Computed values

LaNbO in P2_1/m, No. 11 by r2SCAN meta-GGA → average volume per atom 18 Å3/atom
Ti5Nb2Mn9Zn2 in C2, No. 5 by r2SCAN meta-GGA → average volume per atom 15 Å3/atom
Mg4CoNi in F-43m, No. 216 by r2SCAN meta-GGA → average volume per atom 17 Å3/atom
carbon dioxide phase III by optB86b-vdW → ρ 1.67 g/cm³, decomposition energy (negative if stable) 6 meV atom⁻¹ [measured: CO2 (solid, Pa-3): density 1.565 g/cm³ (193 K)]
CrP2N5 in Pbam, No. 55 by r2SCAN+rVV10 → maximum magnetic moment on an individual atom 1.51 μB, magnetic polarization J 0.14 T, magnitude of the spin polarisation P at the Fermi energy 100 %, energy of the lowest non-ferromagnetic order relative to the ferromagnetic state 30 meV per magnetic atom
TlInSe2 (thallium indium diselenide) in I4/mcm, No. 140 by HSE06+D3 → calculated smallest direct band-gap energy Eg,dir 0.93 eV, calculated fundamental gap including spin–orbit effects 0.72 eV, ρ 7.46 g/cm³, decomposition energy (negative if stable) -48 meV atom⁻¹ [measured: smallest direct gap 1.36 eV (TlSe type, single crystal, forbidden direct transition fit, optical absorption), band gap 1.18 eV (300 K, optical absorption edge), density 7.18 g/cm³ (tetragonal, single crystal, 293 K)]
HfWO5 in Pnma, No. 62 by r2SCAN+rVV10 → average volume per atom 13 Å3/atom
wurtzite ZnTe in P63mc by r2SCAN+rVV10 → calculated smallest direct band-gap energy Eg,dir 1.88 eV [measured: ZnTe (P63mc): band gap 2.3 eV (nanostructure, micro-photoluminescence of single nanowires at room temperature)]
LiCo2Si in Fm-3m, No. 225, (100) face, no spin by r2SCAN meta-GGA → surface energy σ 2.6 J/m^2
CaY4ON4 in I4/m, No. 87 by r2SCAN meta-GGA → E_form -2.2 eV per atom
CaSc2O4 (calcium scandate) in Pmmn, No. 59 by r2SCAN meta-GGA → ρ 3.42 g/cm³, decomposition energy (negative if stable) 70 meV atom⁻¹, cohesive energy 6.69 eV per atom [measured: CaSc2O4 (Pnma): density 3.89 g/cm³]
Ag2GeO3 (silver metagermanate) in Cmc2_1, No. 36 by r2SCAN meta-GGA → calculated band gap Eg 0.2 eV [measured: Ag2GeO3 (phase not stated): band gap 1.8 eV]
MgMn2Rh2P4 in Cmcm, No. 63 by r2SCAN+rVV10 → ρ 5.67 g/cm³, decomposition energy (negative if stable) 125 meV atom⁻¹, cohesive energy 4.46 eV per atom, DOS at EF 0.23 per eV per atom
YSe2F in Pmmm, No. 47 by r2SCAN+rVV10 → E_form -2.2 eV per atom
SrFe8Sc4V2O24 in P-3m1, No. 164 by r2SCAN+U → maximum magnetic moment on an individual atom 3.85 μB, magnetic polarization J 0.00 T, energy of the lowest non-ferromagnetic order relative to the ferromagnetic state -196 meV per magnetic atom
LiSr2FeN2 in P42/mnm by r2SCAN meta-GGA → shear modulus 35 GPa, modulus of elasticity 90 GPa